Computed values

rhombohedral InAlNSb (R3m, rhombohedral), under biaxial strain of -1% in the (0001) plane by r2SCAN => near-Fermi-level density of states (DOS, window half-width ≈ 0.2 eV) 0.234 states/eV per atom
trigonal In₂B₄NSb₅ (P3m1, trigonal) by PET-OMAD-S (machine-learned potential) (remark: without LO-TO splitting) => highest optical phonon frequency at Γ 996 cm-1
hexagonal PdAu₃ (P6̄m2, hexagonal) by PBEsol => near-Fermi-level density of states (DOS, window half-width ≈ 0.2 eV) 0.414 states/eV per atom, Fermi velocity averaged over the Fermi surface 8.134 10⁵ m/s, Hill-averaged shear modulus GH 36.92 GPa, VRH-averaged elastic modulus E 103.7 GPa, elastic stiffness c11 251.9 GPa, elastic stiffness c12 172.7 GPa
orthorhombic W₂TiVO₈ (Pmmm, orthorhombic) by SCAN (remark: doubtful) => near-Fermi-level density of states (DOS, window half-width ≈ 0.4 eV) 0.587 states/eV per atom
matlockite-type SrFI by WC => cell volume per atom 26.0 Å³/atom
Sn2CdHgTe4 (Cm) by PBEsol => volumetric mass density 7.139 g cm⁻³, mean nearest-neighbour (NN) spacing 2.830 Å, lattice parameter a 15.76 Å, b-axis length 4.424 Å, c-axis length 7.187 Å, conventional unit-cell parameter β 100.1 degrees
Cd6RuPtC2 (P4/mmm) by PBE (remark: doubtful: it includes the strain energy of another functional's geometry) => heat of formation 0.92 eV per atom
BiSbTe₃, 2D form, ε_biax = -0.75% in plane by PBE+D3 => electron affinity (EA) 3.56 eV
orthorhombic CaCo₃Si₆ (Cmcm, orthorhombic) by PBE => heat of formation -0.43 eV per atom
hexagonal LaY₂ (P6̄m2, hexagonal), ε_[112̄0] = +1.2%, uniaxial by PBEsol => calculated electronic band gap 0.00 eV
monoclinic ZrTi₂GeO₈ (Cm, monoclinic), [100]–[010] shear strain: +4.5% by LDA (remark: doubtful) => electron effective mass 1.00 m_0
rhombohedral Mg₂Zn₃O₅ (R3m, rhombohedral) by PBE => heat of formation -1.91 eV per atom
trigonal WZrSeTe₃ (P3m1, trigonal) by rev-vdW-DF2 => volumetric mass density 7.690 g cm⁻³, mean nearest-neighbour (NN) spacing 2.754 Å, lattice parameter a 3.657 Å, c-axis length 13.74 Å, average nearest-neighbor distance at the 6-coordinate Zr site 2.789 Å
trigonal Ga₂TeSe (P3m1, trigonal) by PBE+D3(BJ) => bulk modulus K 29 GPa
tetragonal BaRu₂P₂ (I4/mmm, tetragonal) by SevenNet-0 (machine-learned potential) => cell volume per atom 20.4 Å³/atom
tetragonal InAlN₂ (I4̄2d, tetragonal), under biaxial strain of +1.2% in the (001) plane by PBEsol => strain energy 2.114 meV per atom, ⟨σ∥⟩ (tension positive) 2.268 GPa
rhombohedral Nb₂CO (R3̄m, rhombohedral) by PBE => cell volume per atom 11.6 Å³/atom
orthorhombic K₂SbNbO₆ (Pmm2, orthorhombic), under biaxial strain of -1% in the (100) plane by RPBE => electron effective mass 0.25 m_0
beta-Si3N4 (P63/m), started as P63/m by PBEsol (remark: without LO-TO splitting) => highest optical phonon frequency at Γ 1040 cm-1; vs measured: highest zone-centre phonon 1045 cm⁻¹ (beta, ceramic, 300 K, micro-Raman)
tetragonal Fe₄SeTe₃ (P4mm, tetragonal) by vdW-DF-cx => heat of formation 0.02 eV per atom
alpha-K₂CO₃ by PBE (remark: doubtful) => direction-averaged hole mass mh (harmonic mean) 3.256 m_0
cubic MnCoSe (F4̄3m, cubic), fixed MnCoTe cell by PBEsol => mean nearest-neighbour (NN) spacing 2.498 Å, average nearest-neighbor distance at the 4-coordinate Se site 2.498 Å
NiAs-type NbS (P63/mmc) by SCAN => cell volume per atom 15.7 Å³/atom; vs measured: volume 15.42 Å³/atom (diffraction)
LaYTi2O6 (P4/mmm) by MACE-MPA-0 (machine-learned potential) => heat of formation -3.24 eV per atom
zinc-blende InP (F-43m), -1% biaxial strain in the (001) plane by rev-vdW-DF2 => cell volume per atom 25.8 Å³/atom; vs measured: unstrained InP (F-43m): volume 25.41 Å³/atom (diffraction)
monoclinic Co₁₁CuO₁₆ (P2/m, monoclinic) by PBE+U => cell volume per atom 9.7 Å³/atom
orthorhombic Mn₂Fe₃Co₃ (Pmm2, orthorhombic), ε_[100] = +1.2%, uniaxial by PBE (remark: doubtful) => total magnetic moment per atom 0.33 μB/atom
monoclinic SnPbSSe (Pm, monoclinic), ε_[010] = -0.75%, uniaxial by B3PW91 => calculated electronic band gap 1.54 eV
monoclinic Ga₂Al₂PAs₃ (Cm, monoclinic), ε_[100] = -2%, uniaxial by PBEsol => electron effective mass 0.09 m_0
SrPbSn2O6 (P4/mmm) by MACE-MPA-0 (machine-learned potential) => Hill-averaged shear modulus GH 81.78 GPa, VRH-averaged elastic modulus E 205.5 GPa, elastic stiffness c11 260.8 GPa, elastic stiffness c12 80.31 GPa, elastic stiffness c13 80.13 GPa, elastic stiffness c33 262.9 GPa
cubic Cs₂TeBrF₆ (Fm3̄m, cubic) by SevenNet-0 (machine-learned potential) => cell volume per atom 25.7 Å³/atom
W7Nb (C2/m) by PBE => volumetric mass density 17.56 g cm⁻³, mean nearest-neighbour (NN) spacing 2.759 Å, lattice parameter a 5.531 Å, b-axis length 9.035 Å, c-axis length 5.539 Å, conventional unit-cell parameter β 109.5 degrees